Calculated properties

[DFT (r2SCAN)] Li₃Co₅O₁₀ [C2/m, no. 12] (remark: the magnetic order is undecided): magnetic moment per atom = 0.0 μ_B/atom
[DFT (r2SCAN)] Cr₆GaGe [Pm3̄, no. 200]: magnetic moment per atom = 0.0 μ_B/atom
[DFT (r2SCAN)] AlGeSbO₆ [P312, no. 149]: magnetic moment per atom = 0.0 μ_B/atom
[DFT (r2SCAN)] fcc Pa: magnetic moment per atom = 0.0 μ_B/atom
[r²SCAN+D4] BiAu₂Br₅ [I4/m, no. 87]: magnetic moment per atom = 0.0 μ_B/atom
[r²SCAN+U] Rb₅Mn₆F₁₇ [Immm, no. 71]: magnetic moment per atom = 0.0 μ_B/atom
[DFT (r2SCAN)] YZrN₂ [R3̄m, no. 166]: magnetic moment per atom = 0.0 μ_B/atom
[r²SCAN+rVV10] CuSe₂Cl₆ [P1̄, no. 2]: magnetic moment per atom = 0.0 μ_B/atom
[DFT (r2SCAN)] D019 Mg₀.₇₅Cd₀.₂₅: magnetic moment per atom = 0.0 μ_B/atom
[DFT (r2SCAN)] K13Fe4O17 [P-1]: magnetic moment per atom = 0.3 μ_B/atom
[DFT (r2SCAN)] SrOs₂O₆ [C2/m, no. 12]: magnetic moment per atom = 0.0 μ_B/atom
[r²SCAN+U] CdVO₃ [Pnma, no. 62]: magnetic moment per atom = 0.2 μ_B/atom [measured: net moment 0.2 μB/atom (roughly, at 2 K, by SQUID magnetometry, on a polycrystal)]
[DFT (r2SCAN)] Ag₂BeO₂ [Ibam, no. 72]: magnetic moment per atom = 0.0 μ_B/atom
[hybrid DFT (HSE06)] Lu₃InO₆ [C2/m, no. 12]: magnetic moment per atom = 0.0 μ_B/atom
[DFT (r2SCAN)] LiMn2CuAs2 [P-4m2]: magnetic moment per atom = 0.0 μ_B/atom
[r²SCAN+rVV10] Na₃Au(N₃)₂ [P3̄m1, no. 164]: magnetic moment per atom = 0.0 μ_B/atom
[DFT (r2SCAN)] Co₂FeO₄ [R3̄m, no. 166]: magnetic moment per atom = 0.0 μ_B/atom [measured: Co2FeO4 (spinel, Fd-3m): saturation moment per atom 0.14 μB (0 K)]
[DFT (r2SCAN)] NaVH4 [P4mm]: magnetic moment per atom = 0.0 μ_B/atom
[DFT (r2SCAN)] CeMg8C [P4/nmm]: magnetic moment per atom = 0.0 μ_B/atom
[r²SCAN+U] MnFeO(PO₄) [C2/c, no. 15]: magnetic moment per atom = 0.0 μ_B/atom
[r²SCAN+rVV10] NaYCu₂O₄ [P2₁/m, no. 11]: magnetic moment per atom = 0.0 μ_B/atom
[r²SCANh] TlInS₂ [P3₁21, no. 152]: magnetic moment per atom = 0.0 μ_B/atom
[DFT (r2SCAN)] Ba₂NiCoO₆ [Pmma, no. 51] (remark: the magnetic order is undecided): magnetic moment per atom = 0.1 μ_B/atom
[DFT-PBE] Ta₄AlGe [F222, no. 22]: magnetic moment per atom = 0.0 μ_B/atom
[DFT-PBE] Th₂N₂S [P3̄m1, no. 164]: magnetic moment per atom = 0.0 μ_B/atom
[DFT-PBE] Zr₄SiSb₂ [I4/mcm, no. 140]: magnetic moment per atom = 0.0 μ_B/atom
[r²SCAN+rVV10] CsAgCd₂P₂ [C2/m, no. 12]: magnetic moment per atom = 0.0 μ_B/atom
[DFT (r2SCAN)] CaBeH4 [I41/amd]: magnetic moment per atom = 0.0 μ_B/atom
[rev-vdW-DF2] PmO(NO₃) [Pmmn, no. 59] (remark: 4f moments left out): magnetic moment per atom = 0.0 μ_B/atom
[DFT (r2SCAN)] Cs2KFe3F12 [C2/m] (remark: the magnetic order is undecided): magnetic moment per atom = 0.0 μ_B/atom
[r²SCAN+rVV10] MgHfN₂ [I4₁/amd, no. 141]: magnetic moment per atom = 0.0 μ_B/atom
[DFT-PBE] Ho₃S₄ [I4̄3d, no. 220] (remark: 4f moments left out): magnetic moment per atom = 0.0 μ_B/atom